## MgCoAs in Pnma, No. 62
r2SCAN results
lattice constant a: 6.420 Å
lattice constant b: 3.929 Å
lattice constant c: 6.868 Å
density: 6.064 g/cm³
mean distance to the nearest neighbour: 2.472 Å
shortest distance between two atoms: 2.346 Å

## IrCuIn₄ in Fmmm, No. 69
r2SCAN results
lattice constant a: 9.342 Å
lattice constant b: 9.342 Å
lattice constant c: 11.02 Å

## InN in F-43m, Li substituting for In, 1 in 27
r2SCAN results
lattice constant a: 4.992 Å
mean distance from the doped site to its 4 nearest neighbours: 2.181 Å
change in volume per atom: -0.431 %

## NbVW2 in F-43m, Fe substituting for W (next to 4 V and 4 W), 25% Fe
r2SCAN results
lattice constant a: 6.213 Å
mean distance from the doped site to its 8 nearest neighbours: 2.674 Å
change in volume per atom: -4.444 %

## Ag₇In₃ in P1̄, No. 2
r2SCAN results
lattice constant a: 4.264 Å
lattice constant b: 5.921 Å
lattice constant c: 7.852 Å

## La₅Pb₃C in P6₃/mcm, No. 193, P dopant on a C site, 1 in 4
r2SCAN results
lattice constant a: 9.565 Å
lattice constant c: 7.211 Å
mean distance from the doped site to its 6 nearest neighbours: 2.935 Å
change in volume per atom: 1.795 %

## Sc₄CSn₂ in I4/mmm, No. 139, Si dopant on a C site, 1 in 5
r2SCAN results
lattice constant a: 4.520 Å
lattice constant c: 15.01 Å
mean distance from the doped site to its 6 nearest neighbours: 2.478 Å
change in volume per atom: 3.574 %

## orthorhombic perovskite SrZrO₃ in Pnma, No. 62
r2SCAN results
lattice constant a: 5.839 Å
lattice constant b: 8.209 Å
lattice constant c: 5.794 Å
measured: a = 5.804, b = 8.213, c = 5.808 Å (powder X-ray diffraction, on the paper's own axes)

## HgZn₂Se₃ in P3m1, No. 156
r2SCAN results
lattice constant a: 4.102 Å
lattice constant c: 20.49 Å

## W₂RuNi, (100)-oriented film, about 8 Å thick ({110} on the underlying tetragonal axes)
PBEsol results
lattice constant a: 3.807 Å
lattice constant b: 7.587 Å
mean distance to the nearest neighbour: 2.585 Å
height between the outermost atoms: 5.592 Å

## Ba₂YSnO₆ in Fm3̄m, No. 225, C dopant on an O site, 16.7% C
PBEsol results
lattice constant a: 8.614 Å
mean distance from the doped site to its 2 nearest neighbours: 2.335 Å
change in volume per atom: 4.030 %

## cubic Ca₂Sn in Fm3̄m, No. 225, P dopant on a Sn site, 1 in 8
r2SCAN results
lattice constant a: 7.458 Å
mean distance from the doped site to its 8 nearest neighbours: 3.180 Å
change in volume per atom: -3.384 %

## PbSnSSe in Cm, No. 8, P dopant on a S site (site 1 of 2), 1 in 9
r2SCAN results
remark: doubtful: the cells may differ in a second way, such as a distortion that only some of them made, so their differences needn't come from the stated change
lattice constant a: 7.427 Å
lattice constant b: 12.64 Å
lattice constant c: 7.346 Å
change in volume per atom: -2.642 %

## SrGaSiH in P3m1
r2SCAN results
lattice constant a: 4.166 Å
lattice constant c: 4.988 Å
density: 4.130 g/cm³
measured: a = 4.188, c = 5.003 Å (diffraction)

## Ga₆N₃P₂As in Pm, No. 6
r2SCAN results
lattice constant a: 6.156 Å
lattice constant b: 3.546 Å
lattice constant c: 8.601 Å

## TiAgZn₆ in P4/mmm, No. 123, Al dopant on a Zn site (next to 2 Ag, 2 Ti and 8 Zn), 1 in 24
r2SCAN results
lattice constant a: 4.088 Å
lattice constant c: 7.063 Å
mean distance from the doped site to its 12 nearest neighbours: 2.776 Å
change in volume per atom: 0.369 %